formula & space group & system & functional & theoretical band gap [eV] & experimental value \\
\hline
orthorhombic HfO8Si2Ti & Imm2 & - & hybrid DFT (HSE06) & 3.65 & - \\
beta-disilver selenide & - & - & rSCAN & 0.00 & band gap 0.15 eV \\
monoclinic Cd4HgMgSe6 & Cm & - & DFT (r2SCAN) & 1.00 & - \\
chalcopyrite N2NaP & I-42d & (110)-oriented surface, film 10.5 angstroms in thickness & DFT (PBEsol) & 2.95 & - \\
BiSb3Se3Te3 & Cm & - & DFT (r2SCAN) & 0.23 & - \\
rhombohedral Ga2InO6Sc & R3 & - & PBE0 & 5.23 & - \\
trigonal AsGa3PSb & P3m1 & (11-20)-oriented surface, film 4.1 angstroms in thickness & hybrid DFT (HSE06) & 2.13 & - \\
trigonal ordered GaSe0.5S0.5 & P3m1 & atomically thin sheet, 1 layer thick & HSE06@PBE & 3.09 & - \\